r2SCAN+rVV10 gives K3NpSn2Te6 [C2/m, monoclinic] a V/N of 35.7 A^3/atom.
r2SCAN+rVV10 predicts that AuCdORb2 [P21/m, monoclinic] has a V/N of 27.1 A^3/atom.
r2SCAN meta-GGA predicts that Ni5Si3Y2 [Ibam, orthorhombic] has a V/N of 14.6 A^3/atom.
r2SCAN meta-GGA gives CuPdY2 [P4/mmm, tetragonal] a V/N of 21.1 A^3/atom.
r2SCAN meta-GGA predicts that INiO6Pd [P42nm, tetragonal] has a V/N of 11.0 A^3/atom.
r2SCAN+rVV10 predicts that Ge2STe2 [Cmc21, orthorhombic] has a V/N of 25.6 A^3/atom.
r2SCAN meta-GGA gives Ga2LaY [P4/mmm, tetragonal] a V/N of 24.7 A^3/atom.
r2SCAN+rVV10 predicts that Br2P2Rb5 [Cmce, orthorhombic] has a V/N of 35.7 A^3/atom.
r2SCAN+rVV10 gives C8H11N4NaO8 [P-1, triclinic] a V/N of 9.0 A^3/atom.
r2SCAN meta-GGA gives CaF11Pd2 [I4/mcm, tetragonal] a V/N of 14.0 A^3/atom.
r2SCAN+rVV10 predicts that LuPS4 (lutetium orthothiophosphate) [P-1, triclinic] has a V/N of 22.9 A^3/atom. In experiments on LuPS4 (P21/c), the volume is 22.95 Å³/atom (diffraction).
r2SCAN+U predicts that Cs2CuF12Ni3 [R-3m, rhombohedral] has a V/N of 14.6 A^3/atom.
r2SCAN meta-GGA gives AuCa4Ir [C2/c, monoclinic] a V/N of 28.1 A^3/atom.
r2SCAN meta-GGA gives Ti12SnSb3 [Pmmm] a V/N of 18.0 A^3/atom.
r2SCAN meta-GGA gives La3NiAl3Sn2 [P-62m] a V/N of 24.6 A^3/atom.
r2SCAN meta-GGA gives AuIrNb6 [Pm-3, cubic] a V/N of 17.4 A^3/atom.